Simulation summary

Compound & Symmetry & Case & Functional & Remark & Result & experiment \\
\hline
YIn$_2$GaAs$_4$ & Pmm2 & - & DFT (PBE) & - & near-Fermi-level density of states (DOS, window half-width ≈ 0.2 eV) 0.505 states/eV per atom & - \\
Cr$_3$FeO$_6$ & Cmc2$_1$ & - & PBE+U & - & net magnetic moment μ 0.20 μB/atom & - \\
ordered Zr$_{0.5}$Hf$_{0.5}$O$_2$ & R$\bar{3}$m & on the lattice of ZrTiO4 & DFT (PBEsol) & - & theoretical band-gap energy 3.64 eV & - \\
LaBiAl$_2$O$_6$ & Fm$\bar{3}$m & - & DFT (PBEsol) & doubtful & direction-averaged hole mass m$_h$ (harmonic mean) 1.252 mₑ & - \\
wurtzite AlSb & P63mc & - & DFT (PBE) & - & polycrystalline shear modulus in the Voigt-Reuss-Hill approximation 28.18 GPa; isotropic Young's modulus in the Voigt–Reuss–Hill (VRH) scheme 71.06 GPa; C11 91.03 GPa; C12 33.15 GPa; C13 23.18 GPa & AlSb (F-43m): shear modulus = 32.5 GPa (isotropic average), Young's modulus = 83 GPa (polycrystal, 298 K) \\
ordered Mg$_{0.5}$Zn$_{0.5}$O & P4/mmm & -2.4% uniaxial strain along [110], other dimensions held & DFT (PBE) & - & average nearest-neighbor distance 2.098 Å; smallest first-neighbour distance of zinc 2.098 Å; first-shell Zn bond distance (max.) 2.150 Å & - \\
K$_4$SnS$_4$ & P$\bar{4}$3m & - & DFT (PBE) & - & volume per atom 31.6 Å³/atom & - \\
AgBiCl4 & - & sheet, on the lattice of NaBiCl4 & DFT (PBEsol) & doubtful & direction-averaged hole mass m$_h$ (harmonic mean) 1.327 mₑ & - \\
InS & Pnma & - & DFT (PBE) & doubtful: it includes the strain energy of another functional's geometry & formation energy from the elements -0.41 eV per atom & InS (Pnnm): formation enthalpy = -133.9 kJ/mol (298 K) \\
CoPd & P-6m2 & - & DFT (PBEsol) & - & net magnetic moment μ 1.08 μB/atom & CoPd (alloy, Fm-3m): saturation moment per atom = 1.165 μB (magnetic induction) \\
AgIn & Pm$\bar{3}$m & - & PET-OMAD-S (machine-learned potential) & - & volume per atom 20.1 Å³/atom & - \\
Sn & Fm-3m & - & WC & - & volume per atom 26.6 Å³/atom & Sn (I41/amd): volume = 27.06 Å³/atom (298 K, diffraction) \\
TiSiO4 & C2 & +2% biaxial strain in the (001) plane & DFT (PBEsol) & - & volume per atom 20.9 Å³/atom & - \\
PbSi$_5$N$_8$ & R$\bar{3}$m & +1.5% biaxial strain in the (0001) plane & r2SCAN meta-GGA & without LO-TO splitting & highest Γ-point phonon frequency 868 cm-1 & - \\
Zr2RuPtNi2Si4 & C222 & - & DFT (PBE) & - & lattice parameter a 5.429 Å; length of lattice vector b 10.08 Å; c-axis length 5.433 Å; calculated density 7.910 g/cm3; average nearest-neighbor distance 2.451 Å & - \\
Nb$_6$SiC$_2$N$_3$ & Amm2 & +0.8% uniaxial strain along [001] & r2SCAN meta-GGA & - & first-shell C bond distance (max.) 2.292 Å; average strain perpendicular to the loading direction -0.190 % & - \\
Ta$_2$Se$_5$ & Cmmm & - & DFT (PBE) & - & volume per atom 28.8 Å³/atom & - \\
Ba$_2$YBiO$_6$ & P4/mmm & P4/mmm order with 33% unlike pairs & DFT (PBEsol) & - & calculated density 6.969 g/cm3; average nearest-neighbor distance 2.279 Å & - \\
SnGeSi2O8 & Pmmm & +1% uniaxial strain along [010] & DFT (PBEsol) & - & average electron effective mass 0.29 mₑ & - \\
Tl$_2$Te$_5$ & I4/m & -1.6% biaxial strain in the (110) plane & PET-OMat-S+D3(BJ) (machine-learned potential) & - & volume per atom 33.0 Å³/atom & - \\
ZrO$_2$ & P4$_2$/nmc & - & optB88-vdW & without LO-TO splitting & highest Γ-point phonon frequency 633 cm-1 & highest zone-centre phonon = 648 cm⁻¹ (tetragonal, powder, Raman spectroscopy) \\
Co2AgCu & R3m & +2% biaxial strain in the (0001) plane & DFT (PBEsol) & - & lattice parameter a 2.649 Å; c-axis length 24.98 Å; calculated density 9.494 g/cm3; average nearest-neighbor distance 2.478 Å; smallest first-neighbour distance of copper 2.517 Å; first-shell Cu bond distance (max.) 2.714 Å & - \\
GeSiO4 & Cmmm & +3% uniaxial strain along [010], other dimensions held & GW (G0W0 from LDA) & - & theoretical min. direct gap 5.029 eV & - \\
InGa2AlO6 & Cm & +1.6% biaxial strain in the (001) plane & DFT (PBEsol) & - & theoretical band-gap energy 2.10 eV & - \\
TiGe & Fm-3m & - & DFT (PBE) & - & calculated density 5.710 g/cm3; average nearest-neighbor distance 2.597 Å; lattice parameter a 5.194 Å; Ge-site bond length averaged over the 6 nearest neighbours 2.597 Å & TiGe (orthorhombic, Pmm2): density = 5.86 g/cm³ \\
PrMn2ZnP3 & Cmcm & - & DFT (PBE) & - & lattice parameter a 4.021 Å; length of lattice vector b 6.932 Å; c-axis length 19.86 Å & - \\
LiNbO$_3$ & Pna2$_1$ & - & HSE06@PBE & - & theoretical band-gap energy 5.13 eV & LiNbO3 (trigonal, R3c): band gap = 4.0 eV \\
CuAl$_2$O$_4$ & Fd$\bar{3}$m & - & DFT (PBE) & - & polycrystalline shear modulus in the Voigt-Reuss-Hill approximation 42.18 GPa; isotropic Young's modulus in the Voigt–Reuss–Hill (VRH) scheme 117.6 GPa; C11 210.7 GPa; C12 170.8 GPa; C44 69.22 GPa; highest spin moment of any atom 0.632 μB & - \\
CoNiSi$_2$ & P2$_1$ & +3% uniaxial strain along [001], other dimensions held & DFT (PBE) & - & theoretical band-gap energy 0.00 eV & - \\
MgSnN$_2$ & P3m1 & -3% biaxial strain in the (0001) plane & HSE03 & - & theoretical band-gap energy 0.64 eV & unstrained MgSnN2 (alloy, Fm-3m): band gap = 2.3 eV \\
AgCaAlAs$_2$ & Pmmm & - & PET-OMat-S (machine-learned potential) & without LO-TO splitting & highest Γ-point phonon frequency 236 cm-1 & - \\
B2 AlNi & Pm-3m & +4.5% biaxial strain in the (111) plane, other dimensions held & DFT (PBE) & - & near-Fermi-level density of states (DOS, window half-width ≈ 0.2 eV) 0.459 states/eV per atom; Fermi velocity averaged over the Fermi surface 6.896 10⁵ m/s; strain-induced change in total energy 52.75 meV atom⁻¹; mean in-plane normal stress in the tension-positive convention 14.05 GPa & - \\